[DFT-LDA] D019 Fe3Sn (P63/mmc), +1.8% shear strain between [11-20] and [0001]: net spin moment = 1.83 μB/atom [lab value: unstrained Fe3Sn (P63/mmc): saturation moment per atom 1.7 μB (single crystal, 2 K, SQUID magnetometry)]
[r2SCAN+rVV10] Nb₂CrCN₂ (Immm), (010) plane strained biaxially by +3%: net spin moment = 0.00 μB/atom
[MS2] MgBeCu2F8 (P-1): net spin moment = 0.17 μB/atom
[DFT-LDA] Co₂Fe₃Zr (Imm2): net spin moment = 1.22 μB/atom
[r2SCAN-L] GaNiFe₂ inverse Heusler alloy: net spin moment = 1.25 μB/atom [lab value: saturation moment per atom 1.222 μB (inverse Heusler, Hg2CuTi type, SQUID magnetometry)]
[HISS] PbSnNi₂O₆ (R3): net spin moment = 0.40 μB/atom
[DFT (r2SCAN)] Au₅Ru (Cmmm): net spin moment = 0.34 μB/atom
[OFR2] Ni₅Pd (P-6m2): net spin moment = 0.61 μB/atom